Calculated properties

Experimentally, MoSSe (P3m1) has a highest zone-centre phonon of 442 cm⁻¹ (film, 1 layer, 10 K, Raman). CHGNet 0.3.0+D3(BJ) (machine-learned potential) gives MoSSe in P-6m2 (remark: without LO-TO splitting) a highest zone-center phonon of 403 cm-1.

GW (G0W0@PBE) gives GaAlSb2 in P3m1 a calculated band gap of 0.64 eV.

MS2 gives Mg3PtSe2Te2 in Pmmm a volume of 22.4 Å³/atom.

MACE-MPA-0 (machine-learned potential) predicts that MoRuSe2Te2 in P2/m has a formation energy of -0.24 eV/atom.

Experiment gives Si (Fd-3m) a highest zone-centre phonon of 520 cm⁻¹ (diamond cubic, single crystal, micro-Raman). GFN1-xTB (tight binding) gives diamond cubic Si (remark: without LO-TO splitting) a highest zone-center phonon of 440 cm-1.

GFN1-xTB (tight binding) predicts that Si3Sn in R3m has a volume of 24.1 Å³/atom.

MACE-MPA-0 (machine-learned potential) predicts that Ge2HfO8Si in C2 has a volume of 18.1 Å³/atom.

r²SCAN+D3(BJ)-ATM predicts that NaMgGaO3 in C2/c has an electron effective mass of 0.35 m_e.

DFT-PBEsol gives Al3In2NP4 in R3m (at 4 GPa) a volume of 19.3 Å³/atom.

DFT (LDA) gives AlGa2In3P6 in Cm a volume of 22.2 Å³/atom.

DFT-PBE gives FeNi2Pt in Fm-3m (remark: doubtful: a missing or small moment may come from starting with too little spin, or none) a density of 12.67 g/cm³, a mean distance to the nearest neighbour of 2.503 Å, a lattice constant a of 5.780 Å and a mean distance from the Pt site to its 8 nearest neighbours of 2.503 Å.

DFT-r2SCAN gives Sn2GeSiO8 in P2 an electron effective mass of 0.26 m_e.

DFT (LDA) predicts that NbV2ReS8 in P3m1 (remark: doubtful) has a largest spin moment on one atom of 0.014 μB.

As measured, CSi (P63mc) has a band gap of 2.86 eV (α (mainly 6H), 298 K). PBEsol+D3 predicts that moissanite-6H (CSi) has a calculated band gap of 1.91 eV.

LAK gives NbW6 in Fmmm (-1% uniaxial strain along [100]) (remark: doubtful: the k-mesh, or the interpolation on it, may be too coarse) a density of states within about 0.2 eV of the Fermi level of 0.352 states/eV per atom.

DFT-PBEsol gives AgCuO in Cmcm (+3% biaxial strain in the (100) plane) a lattice constant a of 4.517 Å, a lattice constant b of 6.042 Å, a lattice constant c of 6.027 Å, a density of 7.568 g/cm³, a mean distance to the nearest neighbour of 1.989 Å and a shortest distance from O to its first shell of neighbours of 1.828 Å.